{"formula": "Lu3Au2Al4", "sg": "P-62m", "xc": "r2SCAN meta-GGA", "energy of formation [eV/atom]": -0.68}
{"formula": "Sr2CuH6", "sg": "P-3m1, trigonal", "xc": "r2SCAN meta-GGA", "density [g/cm³]": 4.07, "cohesive energy [eV/atom]": 2.74, "states at Fermi level [per eV per atom]": 0.20}
{"formula": "Ni2Co3O8", "sg": "R-3m", "xc": "r2SCAN meta-GGA", "largest atomic moment [μB]": 1.41, "magnetisation [T]": 0.09, "size of the spin polarisation at Fermi level [%]": 100, "lead of parallel spins over the best other order [meV per magnetic atom]": 36}
{"formula": "Rb2Mn3Te4", "sg": "C222, orthorhombic", "xc": "r2SCAN+rVV10", "largest atomic moment [μB]": 4.31, "magnetisation [T]": 0.20, "lead of parallel spins over the best other order [meV per magnetic atom]": -240.7}
{"formula": "potassium metavanadate (KVO3)", "sg": "C2/m, monoclinic", "xc": "r2SCAN meta-GGA", "density [g/cm³]": 2.91, "energy above competing phases [meV/atom]": 38, "cohesive energy [eV/atom]": 5.31, "experimental value": "KVO3 (orthorhombic, Pbcm): density = 2.9 g/cm³ (directly measured)"}
{"formula": "ThSbN", "sg": "I4_1/amd, tetragonal", "xc": "r2SCAN meta-GGA", "largest atomic moment [μB]": 0.03, "magnetisation [T]": 0.02, "size of the spin polarisation at Fermi level [%]": 43}
{"formula": "Ac2CuSnO6", "sg": "P2_1/c, monoclinic", "xc": "r2SCAN+rVV10", "largest atomic moment [μB]": 0.52, "magnetisation [T]": 0.00, "lead of parallel spins over the best other order [meV per magnetic atom]": -101}
{"formula": "Zn3Al2Sb2Te3", "sg": "Imm2, orthorhombic", "xc": "HSE06 hybrid DFT", "calculated least direct gap [eV]": 2.16}
{"formula": "mercury(II) bromide iodide (HgIBr)", "sg": "Cm, monoclinic", "xc": "HSE06 hybrid DFT", "calculated least direct gap [eV]": 3.02, "experimental value": "HgIBr (alloy, Cmc21): band gap = 2.7 eV (approximate absorption edge from UV-vis diffuse reflectance)"}
{"formula": "Y3CoGe7", "sg": "Amm2, orthorhombic", "xc": "r2SCAN meta-GGA", "density [g/cm³]": 6.51, "cohesive energy [eV/atom]": 4.58, "states at Fermi level [per eV per atom]": 0.32}
{"formula": "RbAuO", "sg": "I4/mmm, tetragonal", "xc": "r2SCAN+rVV10", "density [g/cm³]": 7.08, "energy above competing phases [meV/atom]": -48, "cohesive energy [eV/atom]": 3.43}
{"formula": "Li4Ir2GaPb", "sg": "I-42d, tetragonal", "xc": "DFT (PBE)", "density [g/cm³]": 9.54, "energy above competing phases [meV/atom]": 49, "cohesive energy [eV/atom]": 3.62, "states at Fermi level [per eV per atom]": 0.36}